Q: What does r2SCAN meta-GGA give for orthorhombic MoAlGe (No. 43)?
A: The atomic volume is 14.9 Å^3/atom.

Task: estimate the r2SCAN meta-GGA result for KCu2Si (P63/mmc).
Answer: atomic volume 21.6 Å^3/atom

Task: estimate the r2SCAN meta-GGA result for tetragonal W2Si3 (No. 139).
Answer: atomic volume 13.7 Å^3/atom

Q: What does r2SCAN meta-GGA give for CaBe2Ge2-type BaPt2As2?
A: The atomic volume is 21.1 Å^3/atom.

Task: estimate the r2SCAN meta-GGA result for rhombohedral Mg2AlTaO6 (No. 146).
Answer: atomic volume 10.1 Å^3/atom

Q: What does r²SCAN+rVV10 give for orthorhombic TlGaF4 (No. 62)?
A: The atomic volume is 14.1 Å^3/atom.

Q: What does rev-vdW-DF2 give for Pb3TiO6 (I4mm)?
A: The atomic volume is 15.2 Å^3/atom.

Q: What does r²SCAN+rVV10 give for orthorhombic Gd2TeS2 (No. 71)?
A: The atomic volume is 30.9 Å^3/atom.

Q: What does r2SCAN meta-GGA give for Li2ZnSb (F-43m)?
A: The atomic volume is 18.8 Å^3/atom.

Q: What does r²SCAN+D4 give for trigonal Sc2HfO4I2 (No. 164)?
A: The atomic volume is 17.1 Å^3/atom.

Q: What does r²SCAN+rVV10 give for Y2Mo4Al3B6 (R-3m)?
A: The atomic volume is 12.9 Å^3/atom.

Q: What does r²SCAN+rVV10 give for monoclinic HfF4 (No. 12)?
A: The atomic volume is 12.4 Å^3/atom.
Measurements on HfF4 (C2/c) find a volume of 11.89 Å³/atom (diffraction).